Simulation summary

Task: estimate the DFT (PBEsol) result for ScAgSe2 (C2/m).
Answer: E_f -1.08 eV per atom

Task: estimate the DFT (r2SCAN) result for Ca2V2O7 (calcium pyrovanadate) (C2/m).
Answer: volume per atom 14.7 Å^3/atom

Q: What does hybrid DFT (HSE06) give for Zr3Mn2Pd (P4/mmm)?
A: The volume per atom is 16.9 Å^3/atom.

Task: estimate the hybrid DFT (HSE06) result for Au (gold) (+1.5% axial strain in the [111] direction).
Answer: mean density of states in a window of roughly ±0.2 eV centred on EF 0.235 states/eV per atom, average vF 16.32 10⁵ m/s and uniaxial tensile stress (negative in compression) 1.668 GPa

Task: estimate the PBEsol+D3(BJ) result for ordered BaS0.5Se0.5 (R-3m).
Answer: volume per atom 32.5 Å^3/atom

Q: What does DFT (PBEsol) give for GdSc4 (I4/mmm)?
A: The volume per atom is 24.8 Å^3/atom.

Q: What does hybrid DFT (HSE06) give for Li2CuPS4 (I-4)?
A: The calculated energy band gap is 3.38 eV.

Task: estimate the PET-OMat-S (machine-learned potential) result for BaYZn3Ag (Cc).
Answer: vt (polycrystal) 1.796 km/s and θD from elastic constants 205.2 K

Q: What does r²SCAN+D3(BJ) give for BaSr3Mg2P4 (Cm)?
A: The average ε∞ is 7.073 and the directionally averaged long-wavelength refractive index is 2.659.

Q: What does revTPSS give for Zr2PdNiCu2In2 (P-4m2)?
A: The mean density of states in a window of roughly ±0.2 eV centred on EF is 0.408 states/eV per atom.

Task: estimate the DFT (PBEsol) result for CdHgZn4S6 (P3m1).
Answer: volume per atom 21.0 Å^3/atom

Task: estimate the WC result for BeZnGe2As4 (I-4) (+1% uniaxial strain along [110], other dimensions held).
Answer: energy difference ΔE with respect to the unstrained lattice 0.871 meV per atom and uniaxial tensile stress (negative in compression) 1.366 GPa

Task: estimate the DFT (r2SCAN) result for LaZnGa3 (I4mm).
Answer: volume per atom 19.8 Å^3/atom

Q: What does DD-r²SCANH give for ordered PtSe0.5S0.5 (Fmmm) (uniaxially strained by -2.25% along [100], zero transverse strain)?
A: The calculated minimum direct energy gap is 1.013 eV.

Task: estimate the DFT (r2SCAN) result for Heusler MnFe2Si (+0.75% axial strain in the [001] direction).
Answer: volume per atom 10.7 Å^3/atom
As measured, unstrained MnFe2Si (Fm-3m) has a volume of 10.92 Å³/atom (diffraction).

Task: estimate the hybrid DFT (HSE06) result for Ca2RhNiGe2 (P-4m2).
Answer: min. optical phonon freq. at Γ (imag. as negative) 108.4 1/cm

Task: estimate the DFT (PBEsol) result for AcAg2BS4 (I222) (-3.6% axial strain in the [100] direction).
Answer: energy difference ΔE with respect to the unstrained lattice 5.577 meV per atom and uniaxial tensile stress (negative in compression) -2.554 GPa

Q: What does DFT (r2SCAN) give for RbKZnO2 (I4mm)?
A: The calculated energy band gap is 2.45 eV.

Q: What does PET-OMAD-S (machine-learned potential) give for ordered InAs0.25Sb0.75 (P-4m2) (remark: without LO-TO splitting)?
A: The ω_max(Γ) is 194 1/cm.

Task: estimate the DFT (PBEsol) result for Ir5In (P-62m) (constrained to the Pt5In lattice).
Answer: ρ(300 K) 36.9 micro-ohm cm

Task: estimate the SevenNet-0+D3(BJ) (machine-learned potential) result for BiVO4 (C2).
Answer: volume per atom 15.0 Å^3/atom
Measurements on BiVO4 (Pbcn) find a volume of 13.46 Å³/atom (diffraction).

Task: estimate the EAM (force field) result for MoCu2 (P6/mmm) (remark: without LO-TO splitting).
Answer: ω_max(Γ) 231 1/cm

Task: estimate the vdW-DF-C09 result for ScGa2N3 (Imm2).
Answer: E_f -1.18 eV per atom

Q: What does hybrid DFT (HSE06) give for delta-tungsten mononitride (+3.6% shear, axes [1-100] and [11-20])?
A: The min. optical phonon freq. at Γ (imag. as negative) is 458.9 1/cm.

Task: estimate the DFT (PBEsol) result for Fr2BaPbF6 (R3).
Answer: volume per atom 23.5 Å^3/atom

Task: estimate the DFT (PBEsol) result for KLuSe2 (P-3m1) (ε_biax = +2% in the (10-10) plane).
Answer: min. optical phonon freq. at Γ (imag. as negative) 71.31 1/cm, average ε∞ 5.665 and directionally averaged long-wavelength refractive index 2.380

Task: estimate the hybrid DFT (HSE06) result for Y2AlInO6 (Cm) (remark: without LO-TO splitting).
Answer: ω_max(Γ) 737 1/cm

Task: estimate the DFT (r2SCAN) result for Y2ScIn3Se6 (C2/m).
Answer: E_f -1.46 eV per atom

Q: What does DFT (r2SCAN) give for CsCl2 (C2/m) (constrained to the CsBr2 lattice)?
A: The calculated energy band gap is 2.94 eV.

Task: estimate the hybrid DFT (HSE06) result for NbGa (Cmcm) (ε_biax = -1% in the (010) plane).
Answer: volume per atom 16.2 Å^3/atom

Q: What does PET-MAD-S 1.6 (machine-learned potential) give for Ta2O5 (tantalum pentoxide) (Pmmn) (-2% axial strain in the [001] direction)?
A: The energy difference ΔE with respect to the unstrained lattice is 8.759 meV per atom and the uniaxial tensile stress (negative in compression) is -12.18 GPa.

Task: estimate the GFN1-xTB (tight binding) result for AlB3P4 (R3m).
Answer: volume per atom 14.2 Å^3/atom